First-principles data

Mg2NiCu in P4/mmm was studied in RPA@r²SCAN, where its formation energy from the elements equals -0.10 eV/atom.

rhombohedral CuInSiGeO$_{6}$ in R3, #146 was studied in DFT (PBEsol), where its shear sound speed (polycrystalline) equals 3.944 km s⁻¹ and its θ$_{D}$^el equals 617.2 K.

Within HSE06 hybrid DFT, hexagonal potassium silver telluride KAgTe in P-62m, #189 is found to have a formation energy from the elements of -0.68 eV/atom.

tetragonal palladium nickel silicide Pd$_{3}$NiSi$_{2}$ in P-4m2, #115 was studied in r²SCAN+rVV10 (remark: doubtful), where its density of states N(E) averaged over approximately E$_{F}$ ± 0.2 eV equals 0.515 states/eV per atom.

tetragonal calcium sulfide CaS$_{2}$ in I4/mcm, #140 was studied in DFT (PBEsol), where its lowest zone-center optical phonon frequency (negative if imaginary) equals 86.07 cm-1, its mean clamped-ion dielectric constant equals 6.574, its orientation-averaged phonon thermal conductivity at 300 K equals 6.305 W/(m·K), its 300 K lattice thermal conductivity (LTC) transverse to the c axis equals 6.903 W/(m·K), its lattice contribution to the c-axis thermal conductivity at 300 K equals 5.110 W/(m·K) and its κ$_{l}$,avg (300 K, no isotope scattering) equals 6.410 W/(m·K).

K3MgCuBiO6 in C2 was studied in PBEsol+SOC, where its net spin moment equals 0.08 μB per atom.

Within DFT-LDA, trigonal Sc-Ni-Pt compound Sc$_{3}$NiPt$_{2}$ in P-3m1, #164 is found to have a calculated energy gap of 0.00 eV.

tetragonal Li$_{3}$AsO$_{4}$ in I-42m, #121 was studied in r2SCAN meta-GGA, where its formation energy from the elements equals -2.07 eV/atom. Experiment gives Li3AsO4 (Pmn21) a formation enthalpy of -1702 kJ/mol, or -2.205 eV/atom (298 K, Barin's thermochemical tables).

monoclinic Mg-Ag-Zn-Hg compound Mg$_{2}$AgZn$_{2}$Hg in C2/m, #12 was studied in HISS, where its calculated energy gap equals 0.00 eV.

triclinic ordered AuSn$_{0.75}$Ge$_{0.25}$As in P1, #1 was studied in B1WC (remark: doubtful: it includes the strain energy of another functional's geometry), where its E$_{mix}$ (ref. AuSnAs and AuGeAs, both C2) equals 7.362 meV/atom.

rhombohedral Ba-Pt-Zn-In compound BaPtZnIn in R3m, #160 (+0.75% uniaxial strain parallel to [0001]) was studied in DFT (PBEsol), where its density of states N(E) averaged over approximately E$_{F}$ ± 0.2 eV equals 0.495 states/eV per atom, its average Fermi velocity equals 4.795 10⁵ m/s, its strain energy per atom equals 0.156 meV/atom and its uniaxial normal stress (compression negative) equals 0.382 GPa.

Within PET-OMAD-S (machine-learned potential), hexagonal barium copper phosphide BaCuP in P6$_{3}$/mmc, #194 is found to have a formation energy from the elements of -0.76 eV/atom.

CsRbLi4P2 in Pmm2 was studied in r2SCAN meta-GGA, where its V/N equals 24.3 A^3/atom.

Within DFT (PBEsol), LiSrBi in P4/nmm is found to have an orientationally averaged effective hole mass (harmonic average) of 0.150 m0, a Voigt–Reuss–Hill shear modulus of 22.47 GPa, a Hill-averaged Young's modulus of 54.64 GPa, an elastic constant C$_{11}$ of 69.20 GPa and an elastic constant C$_{12}$ of 12.65 GPa.

Within PET-OMat-S (machine-learned potential), monoclinic ordered Hf$_{0.25}$Zr$_{0.25}$Ti$_{0.5}$Si in Pm, #6 is found to have a formation energy from the elements of -0.81 eV/atom.

tetragonal tungsten germanide WGe$_{2}$ in I4/mmm, #139 (uniaxial [110] strain of +1%, laterally clamped) was studied in r2SCAN meta-GGA, where its lowest zone-center optical phonon frequency (negative if imaginary) equals 157.4 cm-1.